First-principles data

Q: What does DFT (r2SCAN) give for ordered Cd0.8Zn0.2S0.8Se0.2 (R3m) (+1.2% biaxial strain in the (0001) plane)?
A: The calculated minimum direct energy gap is 1.505 eV.

Task: estimate the PET-MAD-S 1.6 (machine-learned potential) result for NaGaSi (P63/mmc).
Answer: stiffness matrix element C44 13.33 GPa, Poisson's ratio (Voigt–Reuss–Hill average) 0.219, v_L (polycrystal) 5.117 km s⁻¹, aggregate shear-wave velocity V_S 3.070 km s⁻¹ and Debye temperature from elastic constants 359.8 K

Task: estimate the BEEF-vdW result for ordered Cs0.25Rb0.25K0.5Cl (P2/m).
Answer: lowest optical-branch frequency at the BZ center (negative for an imaginary mode) 41.70 cm⁻¹

Task: estimate the DFT (r2SCAN) result for Mo4W2TaTi (P4/mmm).
Answer: a-axis lattice constant 4.480 Å, length of lattice vector c 6.340 Å, D_calc 12.79 g/cm^3 and nearest-neighbor distance averaged over all atoms 2.742 Å

Q: What does DFT (r2SCAN) give for In2LiSbS2 (I-4m2)?
A: The calculated minimum direct energy gap is 0.328 eV.

Q: What does vdW-DF2 give for Sc4ZrCu (P4/mmm)?
A: The density of electronic states g(E) within roughly 0.2 eV on either side of the Fermi level is 1.491 states/eV per atom.

Q: What does rSCAN give for GaNb (Cmcm) (-1% biaxial strain in the (010) plane) (remark: doubtful: the average over energy may be far from the value at the Fermi level itself, and can even change the other way)?
A: The density of electronic states g(E) within roughly 0.2 eV on either side of the Fermi level is 0.243 states/eV per atom.

Task: estimate the DFT-PBEsol result for CuBTeSe (Cc).
Answer: cell volume per atom 18.8 Å3/atom

Task: estimate the LAK result for ordered In0.25Ga0.25Al0.5P (Amm2) (remark: doubtful: it includes the strain energy of another functional's geometry).
Answer: formation energy from the elements -0.61 eV per atom

Task: estimate the DFT (r2SCAN) result for NbZrGe (P4/nmm).
Answer: calculated E_gap 0.00 eV

Q: What does r2SCANh give for Ga4CdSb4Te (R3m) (on the lattice of CdGa4Sb4Se)?
A: The calculated E_gap is 0.94 eV.
Experimentally, unstrained Ga4CdSb4Te (alloy, F-43m) has a band gap of 0.8 eV (300 K, handbook value).

Q: What does hybrid DFT (HSE06) give for Pd3W (I4/mmm)?
A: The cell volume per atom is 14.6 Å3/atom.